DFT results

Formula; Space group; System; Theory; Remark; Result; observed
C₁₆H₄F₁₀N₄; P1̄; under an applied pressure of 2 GPa; rVV10; doubtful; hole mass (harmonic mean over directions) 2.347 m_e; -
RbCrS2O8; P-3; -; DFT-HSE06; doubtful; hole mass (harmonic mean over directions) 6.038 m_e; -
BaCu2TiS4; I222; -; AM05; -; hole mass (harmonic mean over directions) 0.528 m_e; -
C₆H₁₄N₈NiO₂; P2₁/c; under an applied pressure of 4 GPa; rVV10; doubtful; hole mass (harmonic mean over directions) 4.112 m_e; -
Sr2PbS3; Immm; -; DFT-r2SCAN; -; hole mass (harmonic mean over directions) 0.471 m_e; -
orthorhombic AgCNS; Pnnm; +2% biaxial strain in the (001) plane; DFT-PBEsol; -; "hole mass (harmonic mean over directions) 0.800 m_e; energy relative to the unstrained cell 0.896 meV/atom; mean in-plane stress, positive in tension 0.450 GPa"; -
Cs3RbO2; P-4m2; -; optB88-vdW; doubtful; hole mass (harmonic mean over directions) 2.434 m_e; -
2H-WS2; P63/mmc; -; r2SCAN+D3(BJ); -; hole mass (harmonic mean over directions) 0.643 m_e; WS2 (single layer, P63/mmc): hole mass 0.4 m_e (monolayer, film, 110 K, ARPES)
CS14; R-3m; -1.5% biaxial strain in the (0001) plane; DFT (LDA); -; hole mass (harmonic mean over directions) 3.281 m_e; -
Na₂TlPTe₄; I4̄2m; -; DFT-PBEsol; doubtful: it relaxed to a cell whose proportions differ from the given one's by over 8%; hole mass (harmonic mean over directions) 0.549 m_e; -
MgLaLuO4; Aem2; at 2 GPa; DFT-r2SCAN; doubtful; hole mass (harmonic mean over directions) 1.840 m_e; -
RbCl2; I4/mmm; +3% biaxial strain in the (110) plane, other dimensions held; AM05; -; "hole mass (harmonic mean over directions) 2.598 m_e; energy relative to the unstrained cell 4.518 meV/atom; mean in-plane stress, positive in tension 0.618 GPa"; -
BaCa₂InO₄F; I4/mcm; -; DFT-PBEsol; doubtful; hole mass (harmonic mean over directions) 3.350 m_e; -
TlCdCrCl₆; P312; -; vdW-DF2; -; "hole mass (harmonic mean over directions) 3.590 m_e; largest spin moment on one atom 2.760 μB"; -
PbGeSO₆; P312; -; DFT-r2SCAN; -; "hole mass (harmonic mean over directions) 0.598 m_e; shear modulus (Hill average) 64.33 GPa; Young's modulus (Hill average) 166.9 GPa; elastic constant C11 298.9 GPa; elastic constant C12 124.5 GPa"; -
S; P21/c; -1.2% uniaxial strain along [001]; rev-vdW-DF2; -; "hole mass (harmonic mean over directions) 1.155 m_e; energy relative to the unstrained cell 0.191 meV/atom; uniaxial stress, positive in tension -0.141 GPa"; -
Mg₆SnO₈; Fm3̄m; (001)-plane biaxial strain: +1.5%, cell clamped out of plane; DFT-PBEsol; doubtful; hole mass (harmonic mean over directions) 1.576 m_e; -
AlAsSiS; P3m1; +0.5% biaxial strain parallel to (0001); r2SCAN+D3(BJ); -; "hole mass (harmonic mean over directions) 0.489 m_e; median energy of the optical transitions 5.139 eV; energy relative to the unstrained cell 0.537 meV/atom; mean in-plane stress, positive in tension 0.790 GPa"; -
PNi₂GaO₆; R3; -; DFT-r2SCAN; -; "hole mass (harmonic mean over directions) 3.155 m_e; shear modulus (Hill average) 87.77 GPa; Young's modulus (Hill average) 231.1 GPa; elastic constant C11 386.4 GPa; elastic constant C12 172.8 GPa"; -
Cu₂InBSe₄; Aem2; -; DFT-r2SCAN; doubtful: the gap is so narrow that the bands may be inverted; hole mass (harmonic mean over directions) 0.178 m_e; -
MgZn₅S₆; C222; uniaxial strain ∥ [001]: -1%; DFT-PBEsol; -; "hole mass (harmonic mean over directions) 0.479 m_e; median energy of the optical transitions 6.198 eV; energy relative to the unstrained cell 0.344 meV/atom; uniaxial stress, positive in tension -0.482 GPa"; -
CdS; R3m; under an applied pressure of 3 GPa; DFT-PBEsol; -; hole mass (harmonic mean over directions) 0.327 m_e; CdS (P63mc) at ambient pressure: hole mass 0.8 m_e (300 K)
K₄Ca₄AsP₃; P1̄; -; DFT-r2SCAN; doubtful; hole mass (harmonic mean over directions) 1.479 m_e; -
Ge2SeTe; Cm; -; r2SCAN-L; -; "hole mass (harmonic mean over directions) 0.475 m_e; median energy of the optical transitions 2.790 eV"; -
SiBr4; C2/c; -; r2SCAN+D3(BJ); doubtful; hole mass (harmonic mean over directions) 2.580 m_e; -
In₃Al₂P₃As₂; R3m; (0001)-plane biaxial strain: -3.6%, cell clamped out of plane; DFT-PBEsol; -; "hole mass (harmonic mean over directions) 0.197 m_e; energy relative to the unstrained cell 35.59 meV/atom; mean in-plane stress, positive in tension -6.970 GPa"; -
Tl2PdF3Br; Amm2; +2.25% shear strain between [001] and [100]; MS0; doubtful; hole mass (harmonic mean over directions) 2.181 m_e; -
Pb5CdSeTe5; P3m1; on the lattice of Pb5ZnSeTe5; LAK; -; hole mass (harmonic mean over directions) 0.316 m_e; -
CO₂ phase III; -; uniaxial strain ∥ [100]: +1.2%; r2SCAN+D3(BJ); -; "hole mass (harmonic mean over directions) 2.746 m_e; energy relative to the unstrained cell -0.100 meV/atom; uniaxial stress, positive in tension 0.193 GPa"; -
Cs₂HfBr₅I; I4mm; -1% biaxial strain parallel to (110); DFT-r2SCAN; -; "hole mass (harmonic mean over directions) 0.935 m_e; energy relative to the unstrained cell 0.540 meV/atom; mean in-plane stress, positive in tension -0.195 GPa"; -
RbKNaSb; P-6m2; -; DFT-r2SCAN; -; "hole mass (harmonic mean over directions) 0.788 m_e; shear modulus (Hill average) 9.27 GPa; Young's modulus (Hill average) 22.96 GPa; energy relative to the P-3m1 structure 5.12 meV/atom; Poisson's ratio (Hill average) 0.238"; -
C₂H₈N₂; P2₁/c; under an applied pressure of 2 GPa; r2SCAN+D3(BJ); doubtful; hole mass (harmonic mean over directions) 1.086 m_e; -